Computed values

1. CaY2O4 [Pnma]: r²SCAN bulk modulus 104 GPa
2. Ni-Pd-Au compound NiPd2Au2 [I4/mmm, #139]: r²SCAN+rVV10 bulk modulus 182 GPa
3. titanium antimonide (TiSb2) [I4/mcm, #140]: r²SCAN bulk modulus 94 GPa [expt.: bulk modulus = 91 GPa (CuAl2-type, resonant ultrasound spectroscopy)]
4. titanium silver carbide (Ti2AgC) [P-3m1, #164]: r²SCAN bulk modulus 130 GPa
5. hafnium sulfide (Hf3S4) [Cmmm, #65]: r²SCAN bulk modulus 113 GPa
6. Cd2Be2TeSe3 [C2]: r²SCAN+rVV10 bulk modulus 62 GPa
7. Hf3Pd3Sb4 [I-43d]: r²SCAN bulk modulus 128 GPa
8. Cr2GeO5 [C2/c]: r²SCAN bulk modulus 209 GPa
9. scandium niobium germanide (ScNb4Ge3) [I4/mcm, #140]: r²SCAN bulk modulus 167 GPa
10. cesium palladium iodide (Cs8PdI6) [P4/mmm, #123]: r²SCAN+rVV10 bulk modulus 12 GPa
11. Y2Mg2Si2Te [R3m]: r²SCAN+rVV10 bulk modulus 57 GPa
12. Pd5Au3InSn [C2/m]: r²SCAN bulk modulus 158 GPa
13. aluminum vanadium oxide (AlVO4) [Cmcm, #63]: r²SCAN+rVV10 bulk modulus 124 GPa
14. Sn2RuTe2 [P21]: r²SCAN+rVV10 bulk modulus 67 GPa
15. lead lutetium tantalum oxide (Pb2LuTaO6) [P21/c, #14]: r²SCAN+rVV10 bulk modulus 127 GPa
16. Ba-Ca-Zn compound BaCaZn [P4/nmm, #129]: r²SCAN bulk modulus 19 GPa
17. rock-salt TiN [Fm-3m]: LDA bulk modulus 322 GPa [expt.: bulk modulus = 292 GPa]
18. Ta-Pd compound TaPd2 [Immm, #71]: LDA bulk modulus 251 GPa
19. In3GaN4 [I-42m]: r²SCAN bulk modulus 152 GPa
20. Co-Ni-Zn-Ga compound Co3Ni4ZnGa4 [P-3m1, #164]: r²SCAN bulk modulus 171 GPa
21. V2Mo3O12 [P21/c]: r²SCAN+rVV10 bulk modulus 20 GPa
22. Ni-Ir-Pt compound Ni2Ir5Pt2 [P-3m1, #164]: r²SCAN bulk modulus 292 GPa
23. Rh-Pd-In compound Rh3PdIn4 [I4/mmm, #139]: r²SCAN bulk modulus 162 GPa
24. magnesium indium tantalum oxide (Mg2InTaO6) [R3, #146]: PBEsol bulk modulus 161 GPa